Simulation summary

According to PBE+D3, beta-Na2S2 has a formation energy of -0.92 eV per atom. As measured, it has a formation enthalpy of -398 kJ/mol (powder, 298.15 K, experimental value quoted from the National Bureau of Standards tables).